Calculated properties

NaMg4Sc in F-43m, #216, uniaxial strain ∥ [111]: +1.2% by GGA-PBE => density of states N(E) averaged over approximately E_F ± 0.2 eV 0.791 states/eV per atom
tantalum disulfide, two-dimensional crystal by r2SCAN meta-GGA => density of states N(E) averaged over approximately E_F ± 0.2 eV 0.736 states/eV per atom
ordered Hf0.5Zr0.5N in R-3m, #166, -1.5% (0001) biaxial strain by GGA-PBEsol => density of states N(E) averaged over approximately E_F ± 0.2 eV 0.297 states/eV per atom, average band velocity magnitude at E_F 8.467 10⁵ m/s, energy difference ΔE with respect to the unstrained lattice 8.123 meV/atom, half-trace of the in-plane stress tensor (compression negative) -7.532 GPa
CoNi3Si4 in R3, #146 by GGA-PBE => density of states N(E) averaged over approximately E_F ± 0.2 eV 0.275 states/eV per atom
RuCoAl2 in Fm-3m by GGA-PBEsol (remark: doubtful) => density of states N(E) averaged over approximately E_F ± 0.2 eV 0.523 states/eV per atom
Cd2SSe in P4/mmm by revPBE (remark: doubtful) => density of states N(E) averaged over approximately E_F ± 0.2 eV 0.070 states/eV per atom
B1 scandium monosulfide by GGA-PBEsol => density of states N(E) averaged over approximately E_F ± 0.2 eV 0.504 states/eV per atom, average band velocity magnitude at E_F 7.553 10⁵ m/s
Ag2MnGeSe4 in I-42m, #121 by DFT-LDA (remark: not the ground state; doubtful) => density of states N(E) averaged over approximately E_F ± 0.2 eV 0.068 states/eV per atom, degree of spin polarisation around E_F 38.41 %
Mg7Zr in Fm-3m, #225 by WC (remark: doubtful) => density of states N(E) averaged over approximately E_F ± 0.2 eV 0.946 states/eV per atom
MnCoB4 in Pmm2, #25 by r2SCAN meta-GGA => density of states N(E) averaged over approximately E_F ± 0.2 eV 0.241 states/eV per atom
VWSSe3 in P3m1, #156 by PBE+D3(BJ) => density of states N(E) averaged over approximately E_F ± 0.2 eV 0.215 states/eV per atom, degree of spin polarisation around E_F -24.33 %, largest local magnetic moment (spin contribution) 0.812 Bohr magnetons
ZrNbN2 in P4/mmm, #123 by DFT-LDA => density of states N(E) averaged over approximately E_F ± 0.2 eV 0.444 states/eV per atom
NiAg in Cmmm, #65 by GGA-PBE (remark: doubtful) => density of states N(E) averaged over approximately E_F ± 0.2 eV 1.103 states/eV per atom, degree of spin polarisation around E_F -61.70 %
rutile niobium dioxide by DFT-LDA => density of states N(E) averaged over approximately E_F ± 0.2 eV 0.520 states/eV per atom
niobium diselenide, two-dimensional crystal, +1.5% in-plane uniaxial strain perpendicular to the shortest lattice vector, other dimensions fixed by optB88-vdW => density of states N(E) averaged over approximately E_F ± 0.2 eV 0.958 states/eV per atom, energy difference ΔE with respect to the unstrained lattice 2.258 meV/atom, uniaxial stress (tension positive) 1.290 N/m
Au3Zn3SnGe in Pm by rSCAN => density of states N(E) averaged over approximately E_F ± 0.2 eV 0.293 states/eV per atom
Ga3SbS4 in I4/mmm, #139 by GGA-PBEsol => density of states N(E) averaged over approximately E_F ± 0.2 eV 0.473 states/eV per atom
NiAl2 in Fm-3m, #225 by r2SCAN meta-GGA => density of states N(E) averaged over approximately E_F ± 0.2 eV 0.413 states/eV per atom, average band velocity magnitude at E_F 9.315 10⁵ m/s
ordered Zr0.2Ti0.8N in Immm, #71 by r2SCAN meta-GGA => density of states N(E) averaged over approximately E_F ± 0.2 eV 0.403 states/eV per atom
ordered In0.6Ga0.4Sb in R3m, #160 by GGA-PBEsol => density of states N(E) averaged over approximately E_F ± 0.2 eV 0.036 states/eV per atom
Sr2TiNbO6 in P4/mmm, #123, lattice parameters set to Sr2ZrNbO6 values by DFT-LDA => density of states N(E) averaged over approximately E_F ± 0.2 eV 0.217 states/eV per atom
NbZrGeO6 in P3m1, #156 by MS2 => density of states N(E) averaged over approximately E_F ± 0.2 eV 0.291 states/eV per atom
Au2PbP2 in Cmcm, #63, +0.75% (010) biaxial strain by r2SCAN meta-GGA => density of states N(E) averaged over approximately E_F ± 0.2 eV 0.336 states/eV per atom
LaNbC2 in P4/mmm by GGA-PBE => density of states N(E) averaged over approximately E_F ± 0.2 eV 0.226 states/eV per atom, average band velocity magnitude at E_F 4.447 10⁵ m/s
hcp cadmium, 2 GPa by GGA-PBEsol => density of states N(E) averaged over approximately E_F ± 0.2 eV 0.207 states/eV per atom, average band velocity magnitude at E_F 14.21 10⁵ m/s, free-carrier plasma energy averaged over all directions 8.127 eV, ab-plane unscreened plasma frequency 7.712 eV, c-axis Drude plasma frequency 8.898 eV, bulk resistivity × MFP, directional mean 11.71 10⁻¹⁶ Ω m²
ZrTi2VSi4 in Pmm2, at 4 GPa by r2SCAN meta-GGA => density of states N(E) averaged over approximately E_F ± 0.2 eV 0.485 states/eV per atom
vanadium disulfide in Imma, #74 by DFT-LDA => density of states N(E) averaged over approximately E_F ± 0.2 eV 0.544 states/eV per atom, degree of spin polarisation around E_F 33.39 %, largest local magnetic moment (spin contribution) 0.929 Bohr magnetons
TaW in Cmmm, #65, under biaxial strain of -3.6% in the (100) plane, other dimensions fixed by GGA-PBE => density of states N(E) averaged over approximately E_F ± 0.2 eV 0.625 states/eV per atom, average band velocity magnitude at E_F 7.297 10⁵ m/s, energy difference ΔE with respect to the unstrained lattice 82.00 meV/atom, half-trace of the in-plane stress tensor (compression negative) -23.77 GPa
ZrNiGe2Si2 in F222 by DFT-LDA => density of states N(E) averaged over approximately E_F ± 0.2 eV 0.592 states/eV per atom
Ru2CoCu in Pmmm, #47, -1.5% (001) biaxial strain by GGA-PBE (remark: doubtful) => density of states N(E) averaged over approximately E_F ± 0.2 eV 1.373 states/eV per atom, average band velocity magnitude at E_F 2.999 10⁵ m/s
L10 NiFe in P4/mmm by GGA-PBEsol => density of states N(E) averaged over approximately E_F ± 0.2 eV 0.632 states/eV per atom, average band velocity magnitude at E_F 4.613 10⁵ m/s, degree of spin polarisation around E_F -32.94 %, largest local magnetic moment (spin contribution) 2.564 Bohr magnetons; vs expt.: NiFe (alloy, Fm-3m): ordered moment = 2.6 μB (for Fe, neutron diffuse scattering)
RbAu5 in P6/mmm, #191, +5.4% shear deformation between [1-100] and [11-20] by r2SCAN+D4 => density of states N(E) averaged over approximately E_F ± 0.2 eV 0.202 states/eV per atom